Formula; Symmetry; System; Functional; Remark; Result; measured
orthorhombic CuCoGaO4; Imma; Ni incorporated on the Co sublattice (Ni_Co), site fraction 1/4; r2SCAN; not the ground state; highest spin moment of any atom 2.756 μ_B; -
A-site-ordered perovskite SrFe4Cu3O12; -; Mn incorporated on the Cu sublattice (Mn_Cu), site fraction 1/6; PBEsol; doubtful: differences from other cells or methods may come from unequal k-meshes, smearings or other settings; highest spin moment of any atom 3.248 μ_B; -
orthorhombic SrNi2ZnF8; Cmmm; (100)-oriented surface, 10.2 Å thick layer; HSE06; -; highest spin moment of any atom 1.805 μ_B; -
monoclinic MnRhCl6; C2; 2D sheet, layer number N = 1; PBEsol+SOC; -; "highest spin moment of any atom 3.676 μ_B; maximum on-site orbital magnetic moment (absolute value) 0.005 μ_B"; -
rhombohedral ZnMn2SnO6; R3; -; EV93; -; highest spin moment of any atom 4.228 μ_B; -
tetragonal Cs2VF4; I4/mmm; (001)-oriented surface, 21.9 Å thick layer; r2SCAN; not the ground state; highest spin moment of any atom 2.418 μ_B; -
monoclinic Cu2Ge3O8; C2/m; (100)-oriented surface, 9.6 Å thick layer; r2SCAN+D3(BJ)-ATM; not the ground state; highest spin moment of any atom 0.706 μ_B; -
HfTi2Te6; -; 2D sheet; r2SCAN+D3(BJ); doubtful; highest spin moment of any atom 0.029 μ_B; -
rhombohedral NaNdSe2; R-3m; -; sX-LDA; -; highest spin moment of any atom 2.715 μ_B; -
tetragonal NaMnBi; P4/nmm; -; mBEEF; -; highest spin moment of any atom 4.109 μ_B; ordered moment 4.5 μB (powder, for Mn, 16 K, neutron diffraction)
tetragonal Ag2MnI4; P-42m; -; rVV10; -; highest spin moment of any atom 4.369 μ_B; -
rhombohedral NiCuF6; R-3; (11-20)-oriented surface, 4.9 Å thick layer; r2SCAN+rVV10; -; highest spin moment of any atom 2.033 μ_B; -
orthorhombic CsKNiCl5; Imm2; -; LDA; -; highest spin moment of any atom 0.600 μ_B; -
rhombohedral BaLa2RuO6; R-3; -; PBEsol; -; highest spin moment of any atom 1.240 μ_B; -
triclinic CuV2O6; P-1; -; MVS; -; highest spin moment of any atom 0.614 μ_B; ordered moment 0.72 μB (for Cu, assuming one of two possible magnetic structures, extrapolated to 0 K, by neutron diffraction, on a powder)
monoclinic InMnF3; C2/m; (100)-oriented surface, 10.8 Å thick layer; HISS; not the ground state; highest spin moment of any atom 4.413 μ_B; -